Calculated properties

Cs2NaTlI4 in P2/m by r²SCAN+rVV10 → energy offset between the first and second valence bands 0.57 eV
BaSr7Ca5 in Imm2 by r2SCAN → saturation magnetisation μ_0M_s 0.014 T, DOS spin polarization at EF 12 %
C24H24O18Yb2 in P-1 by r²SCAN+rVV10 → ⟨V_Bader⟩(Yb) 11.8 Å^3, ⟨V_Bader⟩(H) 4.1 Å^3, ⟨V_Bader⟩(C) 9.6 Å^3, ⟨V_Bader⟩(O) 15.9 Å^3
K3NO4 in Pnma by r2SCAN → CBM effective mass 0.59 m0
YAuO2 in P63/mmc by r2SCAN → E_hull 59 meV/atom, energy of cohesion 5.75 eV atom⁻¹, crystallographic density Dx 8.00 g/cm3, formation energy with SOC -2.436 eV atom⁻¹
C10H22MgN4O16P4 in P-1 by r²SCAN with spin–orbit coupling → spin splitting ΔEVB 0.00 meV, valence-band spin-splitting strength αv 0.00 eV Å, conduction-electron spin splitting 0.00 meV, spin-splitting parameter α of the conduction band 0.00 eV Å
Cu2Te2O5Cl2 in P-4 by r²SCAN+U → mean atomic volume 17.1 Å³/atom; vs measured: volume 16.68 Å³/atom (diffraction)
Zr6ZnO in P-1 by r2SCAN → ⟨V_Bader⟩(Zr) 20.5 Å^3, ⟨V_Bader⟩(Zn) 23.2 Å^3, ⟨V_Bader⟩(O) 10.6 Å^3
Ag5F6 in C2/m by r2SCAN → partial DOS of Ag 4d states at EF per eV and Ag atom 0.44, partial DOS of F 2p states at EF per eV and F atom 0.19
K2Li4UO6 in P-3m1 by r2SCAN → conduction-band density-of-states effective mass 13 m0, NC (300 K) 1.2e+21 cm⁻³, energy of the next conduction band above the lowest one 0.87 eV, hole effective mass 5.3 m0, m*_DOS,h 16 m0, effective density of states in the valence band at room temperature 1.6e+21 cm⁻³
V5Ir4Pd in P4/mmm by r2SCAN → largest on-site spin moment (sphere-integrated) 0.78 Bohr magnetons
CaAg3Cl6 in P-1 by r²SCAN+rVV10 shifted to the HSE06 gap → calculated absorption onset relative to the band gap 0.09 eV, E_onset (direct absorption, α = 10/μm) 0.82 eV, direct-transition absorption coefficient α(589 nm) 9.6 per μm, maximum theoretical PV efficiency for a 0.5-micrometer-thick absorber (direct absorption only) 21.4 %
Cs2Ba2NpO6 in C2/m by HSE06 → calculated minimum vertical gap between the valence and conduction bands 4.19 eV
VPtB in Cmcm by r2SCAN → compression modulus 260 GPa
Rb2NaAuF6 in I4/m by r2SCAN → rubidium 4p occupation number per atom 6.0, occupied Rb 4p band center relative to the valence band maximum -8.03 eV, gold 5d occupation number per atom 8.6, occupied Au 5d band center relative to the valence band maximum -3.56 eV, fluorine 2p occupation number per atom 5.7, occupied F 2p band center relative to the valence band maximum -2.66 eV
tetragonal CsAuBr3 perovskite in I4/mmm by r²SCAN+rVV10 → CBM effective mass 0.18 m0
CeNpSe2S in Cmcm by r²SCAN+rVV10 → total DOS at the Fermi energy calculated with SOC 0.10 per eV per atom
Hf3Ni4Bi2Sb2 in I-42m by r2SCAN → stiffness coefficient c11 209 GPa, stiffness coefficient c12 68.6 GPa, stiffness coefficient c13 69.6 GPa, stiffness coefficient c33 205 GPa, stiffness coefficient c44 62.0 GPa, stiffness coefficient c66 66.4 GPa
FeRh5Ga6 in Immm by r2SCAN → partial DOS of Fe 3d states at EF per eV and Fe atom 0.56, partial DOS of Rh 4d states at EF per eV and Rh atom 0.23, partial DOS of Ga 4s states at EF per eV and Ga atom 0.027, partial DOS of Ga 4p states at EF per eV and Ga atom 0.097
Zn2Ga6Al3 in R-3m by r2SCAN → Zn-site Vzz -2.96 ×10²¹ V/m², EFG asymmetry (Zn) 0.00, Zn quadrupolar coupling constant CQ (absolute value) 8.74 MHz, highest Zn NQR frequency 2.62 MHz
Pr2Ru3Ge5 in Ibam by r2SCAN → ρλ along the worst axis 156 ×10⁻¹⁶ Ω m²
C4H8N2O6U in C2/c by r²SCAN+rVV10 → CBM effective mass 36.00 m0
Fe4Ni5 in I4/mmm by r2SCAN → Fe-site Vzz -0.56 ×10²¹ V/m², EFG asymmetry (Fe) 0.07
Ba3SrCu in P2_1/m by r2SCAN → total magnetic moment per atom 0.00 μ_B/atom
Ga3Ge in Pm-3m by r2SCAN → DOS at the Fermi level 0.37 per eV per atom
Sr2ZrWO6 in P-1 by r²SCAN+U → ⟨V_Bader⟩(Sr) 16.3 Å^3, ⟨V_Bader⟩(Zr) 9.8 Å^3, ⟨V_Bader⟩(W) 10.8 Å^3, ⟨V_Bader⟩(O) 13.5 Å^3
ScRuSi2 in Pnma by r2SCAN → shear modulus G 80.1 GPa, tensile modulus 201 GPa, Poisson's ratio ν 0.26, crystallographic density Dx 5.44 g/cm3, bulk modulus B 137 GPa, elastic anisotropy index Aᵁ 0.21
Sr3Ca5Mn5Ti3O24 in P1 by r²SCAN+U → stiffness coefficient c44 104 GPa, stiffness coefficient c55 118 GPa, stiffness coefficient c66 119 GPa, stiffness coefficient c14 -9.4 GPa, stiffness coefficient c15 -4.9 GPa, stiffness coefficient c16 -3.4 GPa
CuAg14In in Amm2 by r2SCAN → ρλ along the worst axis 11.8 ×10⁻¹⁶ Ω m²
SrAg2 in P6/mmm by r2SCAN → mean atomic volume 26.6 Å³/atom; vs measured: SrAg2 (Imma): volume 25.57 Å³/atom (diffraction)
NbPd3Pt4 in I4/mmm by r2SCAN → first-neighbor distance r(Nb–Pt) 2.75 Å, first-neighbor distance r(Pd–Pt) 2.75 Å, minimum Pd–Pd interatomic distance 2.79 Å
CsNa2Cd2Cl7 in I4/mmm by r²SCAN+rVV10 → cesium 5p occupation number per atom 6.0, occupied Cs 5p band center relative to the valence band maximum -5.72 eV, cadmium 4d occupation number per atom 10, occupied Cd 4d band center relative to the valence band maximum -6.58 eV, chlorine 3p occupation number per atom 5.7, occupied Cl 3p band center relative to the valence band maximum -1.22 eV